Calculations on VCoSi (F-43m) (+3% uniaxial strain along [001]) with DFT (PBE) yield a volume of 13.4 Å³/atom. As measured, unstrained VCoSi (Pnma) has a volume of 12.23 Å³/atom (293 K, diffraction).

Calculations on the W-Mo compound W₂Mo (P3̄m1) with DFT (PBE) yield a lattice constant a of 4.495 Å, a lattice constant c of 2.752 Å, a density of 15.98 g/cm³ and a mean distance to the nearest neighbour of 2.751 Å.

With DFT (PBEsol), we obtain for the In-Sn compound InSn (P6₃/mmc) (+1% (112̄0) biaxial strain, out-of-plane dimension fixed) an energy relative to the unstrained cell of 1.765 meV/atom and a mean in-plane stress, positive in tension of 0.969 GPa.

Calculations on GeSi₂N₄ (Pm) with PBE+D3 yield a hole mass (harmonic mean over directions) of 1.099 m_e.

Calculations on Zn2SeTe (P-4m2) with PET-OMat-S (machine-learned potential) (remark: without LO-TO splitting) yield a top optical phonon of 181 cm-1.

With DFT (PBEsol), we obtain for Fe₂Si (diiron silicide) (P6₃/mmc) (P = 6 GPa) a calculated band gap of 0.00 eV.

Calculations on the Ta-Cu-Ir-Co compound TaCuIrCo (Pmmm) with PET-OMat-S (machine-learned potential) yield a volume of 13.6 Å³/atom.

With r2SCAN+rVV10, we obtain for ordered WSe₀.₂₅Te₁.₇₅ (Pm) a density of states within about 0.4 eV of the Fermi level of 0.242 states/eV per atom.

Calculations on KLuF₄ (potassium lutetium tetrafluoride) (R3̄m) with PET-MAD-S 1.6 (machine-learned potential) (remark: without LO-TO splitting) yield a top optical phonon of 464 cm-1.

With DFT (LDA), we obtain for the Al-Au compound Al₃Au (Pm3̄m) a calculated band gap of 0.00 eV.

With PBE+U, we obtain for Co₂SnO₅ (cobalt tin oxide) (C2/c) a net moment of 0.00 μB/atom.

Calculations on KH₂PO₃S (Cm) ((100) in-plane biaxial strain of +1%) with DFT (PBEsol) yield a lattice constant a of 6.431 Å, a lattice constant b of 6.317 Å, a lattice constant c of 5.966 Å, a density of 2.210 g/cm³, a mean distance to the nearest neighbour of 1.505 Å and a shortest distance from K to its first shell of neighbours of 2.837 Å. Experiment gives KH2PO3S (Cm) a = 6.549, b = 6.317, c = 5.894 Å (293 K, X-ray diffraction, on the paper's own axes).

Calculations on HfZr3O8 (C2/m) with DFT (LDA) yield an energy of formation of -3.95 eV/atom.

With DFT (PBEsol), we obtain for a freestanding sheet of ordered Hf₀.₅Zr₀.₅Se₂ (in-plane ε_xx = ε_yy = +2%) a mean distance to the nearest neighbour of 2.672 Å, a height between the outermost atoms of 3.086 Å, a shortest distance from Se to its first shell of neighbours of 2.666 Å and a longest distance from Se to its first shell of neighbours of 2.693 Å.

Calculations on YScN2 (Fd-3m) with DFT (LDA) (remark: doubtful: it includes the strain energy of another functional's geometry) yield an energy of formation of -2.23 eV/atom.

Calculations on the Y-Ga compound YGa₂ (P6/mmm) (uniaxially strained by -3% along [0001]) with DFT (LDA) (remark: without LO-TO splitting) yield a top optical phonon of 277 cm-1.